DFT results

compound  symmetry  system  theory  remark  result  experiment
Ga₃NPAs  Imm2, No. 44  (100) surface, 7.4 Å thick  LDA  -  calculated bandgap 0.0 eV  -
MgHgSi₂P₄  I4̄, No. 82  -  HSE06  -  formation energy -0.3 eV atom⁻¹  -
Cu₃Sn  P6₃/mmc, No. 194  Nb substitutional on Sn (Nb_Sn), 1/6 substitution  LDA  doubtful: it includes the strain energy of another functional's geometry  ΔE_sub 1.4 eV  -
SnGe  R3m  neutral Ge vacancy (site 1 of 7), 42-atom cell, Sn-rich  SevenNet-0 (machine-learned potential)  -  formation energy E_f 1.0 eV  -
Zn₅Pb₃Si₄  P4̄3m, No. 215  -  WC  doubtful: the cell and its end members may not have kept one structure  energy of mixing ΔE_mix (reference states: Zn₂Si and Pb₂Si, both in space group Fm3̄m) 143.4 meV/atom  -
MgCd₅SeTe₅  Pm, No. 6  S substitutional on Te (S_Te) (site 1 of 5), 1/10 substitution  SCAN+rVV10  doubtful: it includes the strain energy of another functional's geometry  ΔE_sub -0.5 eV  -
NaTaN₂  I4̄2d, No. 122  O substitutional on N (O_N), 1/16 substitution  MACE-MPA-0 (machine-learned potential)  -  ΔE_sub -2.8 eV  -
Ti₃Co₂Al₃  P6̄2m, No. 189  (101̄0) surface, 11.6 Å thick  WC  -  workfunction 3.7 eV  -
Zr₅SnGe₂  Fmmm, No. 69  Zn substitutional on Sn (Zn_Sn), 1/4 substitution  PBEsol  -  ΔE_sub 1.7 eV  -
ZnWF₆  R3̄, No. 148  Cr substitutional on W (Cr_W), 1/4 substitution  PBEsol  -  DOS within ~0.4 eV of E_F 0.368 states/eV per atom; degree of spin polarisation around E_F 98.73 %; total magnetic moment per cell 8 μ_B; largest atomic spin magnetic moment 2.536 μ_B  -
In₃Ga₃SeTe₅  Cm, No. 8  neutral Ga-site vacancy (V_Ga) (site 3 of 3), 36 atoms per supercell, pure elements as reference  OFR2  doubtful: it includes the strain energy of another functional's geometry  formation energy E_f 2.1 eV  -
B1 PbS  -  -  HSE06  -  calculated widest DOS gap near the Fermi level E_F 0.761 eV; calculated occupied-unoccupied gap 0.761 eV  band gap 0.41 eV (powder, diffuse reflectance)
Y₃Pd₂Zn  P3̄m1, No. 164  neutral Y-site vacancy (V_Y) (next to 7 Pd, 6 Y and 1 Zn), supercell size: 36 atoms  PBEsol  -  DOS within ~0.4 eV of E_F 0.682 states/eV per atom  -
Mg4Rh2Ag3  P-3m1  -  LDA  doubtful: it includes the strain energy of another functional's geometry  formation energy -0.3 eV atom⁻¹  -
hexagonal Nb₅Si₃  -  Mn substitutional on Si (Mn_Si), 1/12 substitution  r2SCAN+rVV10  -  ΔE_sub 2.4 eV  -
UFe₄Al₈  C2/m, No. 12  -  mBEEF  -  DOS within ~0.4 eV of E_F 0.880 states/eV per atom; degree of spin polarisation around E_F 6.38 %; largest atomic spin magnetic moment 1.665 μ_B  UFe4Al8 (I4/mmm): ordered moment 1.08 μB (for Fe, the antiferromagnetic component of a canted Fe moment, at 4.2 K, by neutron diffraction, on a single crystal)
Ta₂AgCuAl₂  Pm, No. 6  W substitutional on Ta (W_Ta) (next to 2 Ag, 7 Al, 3 Cu and 4 Ta), 1/12 substitution  PBEsol  doubtful: the average over energy may be far from the value at the Fermi level itself, and can even change the other way  DOS within ~0.4 eV of E_F 0.586 states/eV per atom  -
Ca5ZnO6  C2/m  (010) surface, 5.0 Å film  PBEsol  -  ionization potential (IP) 3.0 eV  -
Sb2STe2  R-3m  sheet, 1 layer  HSE06+BSE  -  binding energy E_bind of the lowest momentum-direct exciton 0.226 eV; energy of the first bright exciton 1.221 eV  -
orthorhombic PtSi  Pnma, No. 62  Cd substitutional on Si (Cd_Si), 1/16 substitution  rev-vdW-DF2  doubtful: it includes the strain energy of another functional's geometry  ΔE_sub 0.4 eV  -
Mg6AuBi2  P-62m  -  r2SCAN+SOC  -  DOS within ~0.4 eV of E_F 0.212 states/eV per atom  -
TaO  Pm3̄m, No. 221  (110) surface, 15.8 Å thick  AM05  -  DOS within ~0.2 eV of E_F 0.442 states/eV per atom  -
RhNiP  P4/nmm  (100) surface, 5.2 Å film  r2SCAN+rVV10  -  calculated bandgap 0.0 eV  -
Ta₄PtNi  -  (101) surface slab, thickness ~8 Å, Cu replacing the outermost Ni atoms  r2SCAN  -  DOS within ~0.2 eV of E_F 0.950 states/eV per atom  -